lonsdaleite Ge; PBE; atomic volume: 24.6 Å³ per atom; vs measured: Ge (Fd-3m): volume 22.64 Å³/atom (298 K, diffraction)
Cs<sub>2</sub>CuInCl<sub>6</sub> (P-3m1); PBE; computed lowest direct band-gap energy E<sub>dir</sub>: 1.096 eV
Mg<sub>4</sub>ZrN<sub>4</sub> (P-43m), +0.5% biaxial strain in the (001) plane; PBE; computed lowest direct band-gap energy E<sub>dir</sub>: 2.738 eV
Sn<sub>2</sub>ZnO<sub>3</sub> (Cmm2); r2SCAN+D3(BJ); computed lowest direct band-gap energy E<sub>dir</sub>: 1.564 eV
ZrVZn (P-62c); PBE; maximum local spin moment: 1.940 Bohr magnetons
CdCaH<sub>2</sub>F<sub>2</sub> (Cmmm); vdW-DF-C09; conduction-band effective mass: 0.43 m_0
W2MnFe (P4/mmm); LAK (remark: doubtful); mean Fermi speed: 3.907 10⁵ m/s
LaNbO<sub>4</sub> (P-4m2); SevenNet-0 (machine-learned potential); atomic volume: 12.6 Å³ per atom; vs measured: LaNbO4 (C2/c): volume 13.95 Å³/atom (diffraction)
kappa-AlCo3C (Pm-3m); TPSS (remark: doubtful); density of states N(E) averaged over approximately E<sub>F</sub> ± 0.2 eV: 0.489 states/eV per atom
Si5Ge2Sn3 (R3m), -1.5% biaxial strain in the (0001) plane; PBE; computed energy gap: 0.00 eV
AuInSn<sub>3</sub> (Cc), +1% biaxial strain in the (100) plane, other dimensions held; r2SCAN; computed energy gap: 0.00 eV
In<sub>3</sub>PAs<sub>2</sub> (I-4m2), +3% biaxial strain in the (001) plane; PBEsol; softest optical mode frequency at q = 0 (negative if unstable): 50.48 1/cm
cubic LaMnO<sub>3</sub>; PBEsol; total magnetic moment per atom: 0.73 μ_B/atom
RuMn<sub>3</sub>O<sub>8</sub> (Pm), +1.6% uniaxial strain along [100], other dimensions held; PBE (remark: not the ground state; doubtful); computed energy gap: 0.00 eV
SnO (Cmce); r2SCAN+rVV10 (remark: doubtful: it includes the strain energy of another functional's geometry); ΔH<sub>f</sub>: -1.25 eV atom⁻¹; vs measured: SnO (tetragonal, P4/nmm): formation enthalpy -286 kJ/mol
Mo<sub>3</sub>S<sub>4</sub>Se<sub>2</sub>, isolated sheet, +0.5% biaxial strain in its plane; Stillinger-Weber (force field) (remark: without LO-TO splitting); ω<sub>max</sub>(Γ): 496 1/cm